First-principles data

- RbCOF3 in P21/c: r2SCAN meta-GGA volume per atom 15.5 A^3/atom
- AgBeF3 in C2/c: r2SCAN meta-GGA volume per atom 12.3 A^3/atom
- C11H12N4O7S in P1: r2SCAN+rVV10 volume per atom 9.7 A^3/atom
- Tl3BiSc2Se6 in C2/m: r2SCAN+rVV10 volume per atom 27.0 A^3/atom
- CaZn3Al in I4mm: r2SCAN meta-GGA volume per atom 19.1 A^3/atom
- RaEuHfZrO6 in F-43m: r2SCAN meta-GGA volume per atom 14.6 A^3/atom
- C10H10Cu2O12 in P21/c: r2SCAN+rVV10 volume per atom 9.7 A^3/atom; vs experiment: volume 10.19 Å³/atom (298 K, diffraction)
- Mg14AlCrO16 in Pmmm: r2SCAN+U volume per atom 9.4 A^3/atom
- Péligot's salt (KCrO3Cl): r2SCAN meta-GGA volume per atom 18.9 A^3/atom; vs experiment: volume 18.98 Å³/atom (diffraction)
- Ag3In3Ga8 in Immm: r2SCAN meta-GGA volume per atom 19.6 A^3/atom
- YMgCuAg in F-43m: r2SCAN meta-GGA volume per atom 19.7 A^3/atom
- Li2MnSiO4 in Pc: r2SCAN+U volume per atom 10.6 A^3/atom; vs experiment: Li2MnSiO4 (Pmn21): volume 10.52 Å³/atom (295 K, diffraction)
- Sr2LaYSe4 in P2/m: r2SCAN+rVV10 volume per atom 27.7 A^3/atom
- La3Ga8Al3 in Immm: r2SCAN meta-GGA volume per atom 20.3 A^3/atom
- YAuIn2 in Cmcm: r2SCAN meta-GGA volume per atom 22.9 A^3/atom
- Y5NiAu4 in P4/mmm: r2SCAN meta-GGA volume per atom 22.3 A^3/atom
- C16H22N2O20P4Zn3 in P-1: r2SCAN+rVV10 volume per atom 9.6 A^3/atom; vs experiment: volume 10.04 Å³/atom (295 K, diffraction)
- CoSb2O3Cl2 in P-1: r2SCAN+U+rVV10 volume per atom 18.8 A^3/atom
- Ca3Mg2Cu in Cmcm: r2SCAN meta-GGA volume per atom 28.7 A^3/atom
- C12H14N4 in P-1: r2SCAN+rVV10 volume per atom 7.8 A^3/atom; vs experiment: volume 8.25 Å³/atom (100 K, diffraction)
- Ge2OF4 in Cc: r2SCAN+rVV10 volume per atom 16.3 A^3/atom
- Ba2Zn3Ga4Al in P-4m2: r2SCAN meta-GGA volume per atom 22.0 A^3/atom
- ScCo2RhC in P4/mmm: r2SCAN meta-GGA volume per atom 12.1 A^3/atom
- C5H4ClN2O2Rh in P21/c: r2SCAN+rVV10 volume per atom 12.7 A^3/atom; vs experiment: volume 13.30 Å³/atom (180 K, diffraction)